When PoBiBr in P3m1 is calculated with PET-MAD-S 1.6+D3(BJ) (machine-learned potential), the lowest zone-center optical phonon frequency (negative if imaginary) is 63.35 cm⁻¹. When NOClF4 in I4cm (at 0.5 GPa) is calculated with PET-MAD-S 1.6+D3(BJ) (machine-learned potential), the V/N is 13.5 Å³ per atom. When rhombohedral Cl12MoRb2W in R-3m (+3% biaxial strain in the (0001) plane) is calculated with PBEsol (remark: doubtful: the average over energy may be far from the value at the Fermi level itself, and can even change the other way), the DOS near E_F (about ±0.4 eV) is 0.555 states/eV per atom. When rhombohedral Cu6Ta7 in R-3m is calculated with LDA (VWN), the DOS near E_F (about ±0.4 eV) is 0.782 states/eV per atom. We ran r2SCAN on rhombohedral CaCl6Cu in R-3 and found that its spin polarization near the Fermi level is 28.84 % and its maximum local spin moment is 0.562 μB. When cubic AlMn in Pm-3m (-0.5% biaxial strain in the (110) plane) is calculated with PBEsol, the V/N is 12.3 Å³ per atom. We ran MACE-MPA-0 (machine-learned potential) on YLuAl2O6 in P-3m1 and found that its polycrystalline shear modulus in the Voigt-Reuss-Hill approximation is 84.76 GPa, its E_Hill is 218.4 GPa, its elastic constant C11 is 241.6 GPa, its elastic constant C12 is 115.8 GPa, its elastic constant C13 is 142.1 GPa and its elastic constant C33 is 273.9 GPa. We ran mTASK on tetragonal CdP2Si in P-4m2 and found that its median ħω of optical transitions is 5.639 eV. We ran MACE-MPA-0 (machine-learned potential) on InNi4 in Immm (remark: doubtful: it relaxed to a cell whose proportions differ from the given one's by over 8%) and found that its ΔE_f is 0.03 eV/atom. When monoclinic AgCu5 in P2/m is calculated with MACE-MPA-0 (machine-learned potential), the lowest zone-center optical phonon frequency (negative if imaginary) is 67.79 cm⁻¹. We ran PET-OMat-S (machine-learned potential) on Hf2Ni2Au in P4/mbm (-3% biaxial strain in the (100) plane, other dimensions held) and found that its E(ε) − E(0) is 34.23 meV atom⁻¹ and its avg. in-plane stress (+ = tension) is -12.17 GPa. We ran r2SCAN on orthorhombic AlNZr3 in Cmcm (+1.5% uniaxial strain along [001]) and found that its DOS near E_F (about ±0.2 eV) is 0.514 states/eV per atom, its E(ε) − E(0) is 2.598 meV atom⁻¹ and its uniaxial tensile stress (negative in compression) is 3.101 GPa. When tetragonal O2Sr in I4/mmm is calculated with r2SCAN, the V/N is 14.0 Å³ per atom. When it is measured, the volume is 13.76 Å³/atom (diffraction). We ran PBEsol on tetragonal Ca5Cd4Pd in P4/mmm and found that its V/N is 25.5 Å³ per atom. We ran PBEsol on monoclinic As2MoP2W in Cm (+1.5% biaxial strain in the (010) plane) and found that its DOS near E_F (about ±0.2 eV) is 0.178 states/eV per atom, its E(ε) − E(0) is 7.729 meV atom⁻¹ and its avg. in-plane stress (+ = tension) is 5.288 GPa. When tetragonal AuMn3N in P-4m2 (+3% biaxial strain in the (110) plane) is calculated with OFR2, the R(589 nm) is 46.33 %, the refractive index at 589 nm is 3.113, the k at 589 nm is 2.507, the refractive index at 193 nm is 1.395 and the k at 193 nm is 1.935.